PBE0@PBE run on trigonal Al3As2Sb (space group P3m1) finished: computed E_gap = 1.94 eV
HSE06@PBE run on orthorhombic ordered AlTa0.5Nb0.5O4 (space group Pnc2), +1.5% biaxial strain in the (100) plane finished: computed lowest direct bandgap = 5.011 eV
PBE+D3 run on 2H delafossite InCuO2 finished: volume = 14.1 Å^3/atom; vs expt.: InCuO2 (R-3m): volume 13.60 Å³/atom (diffraction)
PET-OMat-S (machine-learned potential) run on MgSc7 (space group P-6m2), -1.2% biaxial strain in the (0001) plane finished: volume = 24.1 Å^3/atom
r2SCAN+D3(BJ) run on monoclinic RuO4 (space group C2/c), -0.8% uniaxial strain along [001] finished: strain energy per atom = 0.166 meV/atom, σ_uniaxial (tensile > 0) = -0.214 GPa
r2SCAN meta-GGA run on orthorhombic TiLaNO2 (space group Pmma) finished: volume = 12.3 Å^3/atom
DFT (PBE) run on orthorhombic PtCo2Fe (space group Pmm2) (remark: doubtful: it includes the strain energy of another functional's geometry) finished: ΔHf = -0.02 eV/atom
DFT-LDA run on WCo2Al (space group Fm-3m), spins alternating (110) planes finished: electronic density of states near the Fermi level (within about 0.4 eV) = 1.109 states/eV per atom, highest spin moment of any atom = 0.456 Bohr magnetons